First-principles data

Task: estimate the RS-DDH result for SrAlInSnO6 (space group R3) (biaxially strained by +2% in the (11-20) plane).
Answer: calculated smallest valence-to-conduction band gap at the same k-point 5.660 eV

Task: estimate the DFT-r2SCAN result for SiGe (space group P3m1).
Answer: lowest zone-centre optic mode frequency (negative when imaginary) 61.82 cm^-1

Task: estimate the DFT-PBEsol result for CdSb2 (space group I4122) (biaxially strained by -0.75% in the (110) plane).
Answer: density of electronic states g(E) within roughly 0.2 eV on either side of the Fermi level 0.123 states/eV per atom, strain energy Es 0.867 meV atom⁻¹ and direction-averaged in-plane stress σip (positive for tension) -0.624 GPa

Q: What does DFT-PBEsol give for SbInSe3 (space group R3c)?
A: The formation energy from the elements is -0.3 eV/atom.

Q: What does DFT-PBEsol give for NaYSeTe (space group R3m)?
A: The lowest zone-centre optic mode frequency (negative when imaginary) is 105.2 cm^-1, the κl,avg (300 K) is 2.346 W/(m K), the lattice thermal conductivity perpendicular to the c axis at 300 K is 2.948 W/(m K), the lattice contribution to the c-axis thermal conductivity at 300 K is 1.141 W/(m K) and the mean κ_lat of the monoisotopic crystal at T = 300 K is 2.377 W/(m K).

Task: estimate the DFT-r2SCAN result for Mo (biaxially strained by -1.6% in the (110) plane).
Answer: density of electronic states g(E) within roughly 0.2 eV on either side of the Fermi level 0.571 states/eV per atom, average vF 8.425 10⁵ m/s, intraband plasma frequency ωp (isotropic average) 8.850 eV, direction-averaged ρλ 6.089 10⁻¹⁶ Ω m², strain energy Es 12.39 meV atom⁻¹ and direction-averaged in-plane stress σip (positive for tension) -8.321 GPa
Experimentally, Mo (Im-3m) has a product of resistivity and mean free path of 7.7 10⁻¹⁶ Ω m² (film, 295 K, by Fuchs' model, Fuchs-Sondheimer fit of resistivity against thickness). Experimentally, unstrained Mo (Im-3m) has a plasma energy of 5.78 eV (from infrared Drude fit, optical).

Q: What does r²SCAN+SOC give for WTaRh6 (space group P-6m2)?
A: The mean atomic volume is 14 A^3/atom.

Q: What does r²SCAN+SOC give for In4AsSb3 (space group R3m)?
A: The mean atomic volume is 33 A^3/atom.

Task: estimate the RS-DDH result for HfN2O6F2 (space group P-3m1).
Answer: calculated band gap Eg 6.6 eV

Task: estimate the rVV10 result for In2S2Se (space group R-3m).
Answer: G_VRH 22.79 GPa, E_Hill 57.87 GPa, C11 104.9 GPa, C12 39.05 GPa, C13 22.03 GPa and C33 43.82 GPa

Q: What does HISS give for VRuSi (space group I4mm) (at the lattice parameters of MoRuSi)?
A: The calculated band gap Eg is 0.0 eV.

Q: What does PET-MAD-S 1.6 (machine-learned potential) give for TiSiTa2C4 (space group P2/m)?
A: The compression modulus is 260 GPa.

Task: estimate the DFT-r2SCAN result for CuHg2GaTe3S (space group Cm) (+2.4% biaxial strain in the (001) plane).
Answer: lowest zone-centre optic mode frequency (negative when imaginary) 31.89 cm^-1

Task: estimate the DFT-HSE06 result for Zr4PdLi (space group P4/mmm).
Answer: lowest zone-centre optic mode frequency (negative when imaginary) 68.93 cm^-1

Task: estimate the DFT-PBEsol result for Mg2GeTe4 (space group I-42m) (remark: without LO-TO splitting).
Answer: highest Γ-point phonon frequency 245 cm^-1

Q: What does PET-OMAD-S (machine-learned potential) give for TiAg2In (space group Fm-3m)?
A: The compression modulus is 109 GPa.

Q: What does HSE06+D3(BJ) give for Ti3SO5 (space group P31m)?
A: The formation energy from the elements is -2.8 eV/atom.

Task: estimate the r²SCAN+SOC result for Cd2HgZn3S6 (space group P3m1).
Answer: formation energy from the elements -0.8 eV/atom

Task: estimate the r²SCAN+rVV10 result for TiNb2Co6Ga3 (space group Immm) (remark: doubtful: it includes the strain energy of another functional's geometry).
Answer: ΔH_mix relative to TiCo2Ga (Fm-3m) and NbCo2Ga (Fm-3m) 3.924 meV atom⁻¹

Q: What does DFT-HSE06 give for MgV2O6 (space group C2/m)?
A: The calculated smallest valence-to-conduction band gap at the same k-point is 4.471 eV.

Task: estimate the WC result for HfTaW2C4 (space group Cmmm) (at the lattice parameters of HfTaNb2C4).
Answer: density of electronic states g(E) within roughly 0.2 eV on either side of the Fermi level 0.382 states/eV per atom

Task: estimate the DFT-r2SCAN result for Ti3WN2 (space group Imm2).
Answer: electron-phonon mass enhancement parameter λ 0.671 and average distance an electron travels between collisions at 300 K 2.203 nm

Task: estimate the DFT-r2SCAN result for CuRh2 (space group P-3m1) (remark: doubtful).
Answer: bulk resistivity at room temperature 7 uOhm cm

Task: estimate the DFT-PBEsol result for LaSc2AlN4 (space group R3m) (at the lattice parameters of YSc2AlN4).
Answer: density of electronic states g(E) within roughly 0.2 eV on either side of the Fermi level 0.078 states/eV per atom